DFT results

Pd₂Ni₂TiHf₂As₄ [#6]; r2SCAN; nearest neighbours (Ni–As): 2.35 Å; nearest neighbours (Pd–As): 2.48 Å; nearest neighbours (Hf–As): 2.58 Å; nearest neighbours (Ti–As): 2.64 Å
K2InNpBr8 [P2/m]; r2SCAN+rVV10; site moments (Np): 3.73 μB
RbN₂H₆I [#15]; r2SCAN+rVV10; volume: 15.1 Å³ per atom
InIrMg [#70]; r2SCAN; unscreened plasma energy of free electrons: 3.56 eV; least unscreened plasma energy over polarisations: 2.34 eV; lowest plasmon: 14.05 eV; plasmonic quality −ε1/ε2 at 633 nm: 0.04; sunlight absorbed by an opaque piece: 45 %; daylight through a 10 nm film: 42 %
C₂₆H₂₄N₆O₈ [#2]; r2SCAN+rVV10 shifted to the HSE06 gap; onset of direct absorption at 1 per μm: 3.76 eV; theoretical onset above band gap: 0.45 eV; onset of direct absorption at 10 per μm: 4.00 eV; direct absorption at 589 nm: 0.00 per μm; efficiency of an ideal solar cell 0.5 μm thick by direct absorption: 0.7 %
Mg₃Ca [#194]; r2SCAN; volume: 26.9 Å³ per atom
Pd₂NdGe₂ [#139]; r2SCAN; absorption of a small sphere in water (400 to 700 nm): 24 μm²/μm³; absorption of a small sphere in water (700 to 1350 nm): 6.8 μm²/μm³
Ba4CrNb3O12 [Im-3m]; r2SCAN+U; states at the Fermi level: 0.19 per eV per atom
Mn₈ZrSc₃ [#1]; r2SCAN; field gradient Vzz (Zr): 1.41 ×10²¹ V/m²; field gradient's asymmetry (Zr): 0.63; quadrupole coupling size (Zr): 6.01 MHz; highest NQR line (Zr): 1.69 MHz
HfIn₂F₁₁ [#72]; r2SCAN shifted to the HSE06 gap; refractive index at long wavelengths: 1.59; electronic permittivity: 2.53; refractive index at 589 nm: 1.65; birefringence at long wavelengths: 0.276; birefringence at 589 nm: 0.380; Abbe number: 10
C₄H₁₀CuN₂O₄ [#12]; HSE06; sizes of the largest moments within atomic spheres (Cu): 0.73 μB
Al₂AgCsBr₈ [#147]; r2SCAN+rVV10; theoretical band gap: 3.69 eV
Mo₄ThRb₄O₁₆ [#15]; r2SCAN; volume: 17.9 Å³ per atom; vs experiment: volume 17.84 Å³/atom (293 K, diffraction)
NiBa₃Sb₂O₉ [#164]; r2SCAN+U; magnetic moment: 0.00 μB per atom
NpCeAsO [#4]; r2SCAN+rVV10; theoretical band gap with spin-orbit coupling: 0.00 eV
In₂CuAgS₄ [#82]; r2SCAN; mean Bader basin volume (Ag): 22.2 Å³; mean Bader basin volume (Cu): 14.4 Å³; mean Bader basin volume (In): 19.1 Å³; mean Bader basin volume (S): 27.0 Å³
Zn₄Ta₃ [#139]; r2SCAN; plasma frequency: 5.20 eV; rms Fermi velocity: 6.47 ×10⁵ m/s; resistivity times mean free path: 12.7 ×10⁻¹⁶ Ω m²; lowest plasma frequency: 3.33 eV; highest plasma frequency: 5.91 eV; resistivity times mean free path along best axis: 9.94 ×10⁻¹⁶ Ω m²
P₂O₃F₄ [#54]; r2SCAN+rVV10; energy above hull: 2 meV/atom; cohesive energy: 4.67 eV/atom; density: 2.57 g/cm³
Sn₄AuNiSr₂ [#38]; r2SCAN; permittivity at 633 nm (ε1): 2.1; permittivity at 633 nm (ε2): 15
Pd₄BaP₂ [#136]; r2SCAN; mean Bader charge (Ba): 1.26 e; mean Bader charge (Pd): -0.14 e; mean Bader charge (P): -0.35 e
C₂₀H₁₂AgN₃O₃ [#2]; r2SCAN + SOC; r2SCAN gap with the coupling: 2.13 eV
Co₃Mn₂Cr [#65]; r2SCAN; resistivity times mean free path along worst axis: 25.8 ×10⁻¹⁶ Ω m²; spin polarisation of current: 43 %
PdLaPO [#129]; r2SCAN; electrons per atom (filled shells, P 3p): 3.7; band centre from the Fermi level (filled shells, P 3p): -3.84 eV; electrons per atom (filled shells, O 2p): 4.7; band centre from the Fermi level (filled shells, O 2p): -4.01 eV
P [Pm]; r2SCAN+rVV10; hole mass (normal to the ab plane): 0.28 m_e; hole mass (along b): 2.1 m_e; hole mass (along a): 3.8 m_e; vs experiment: P (black, Cmce): hole mass 0.17 m_e (principal component 1)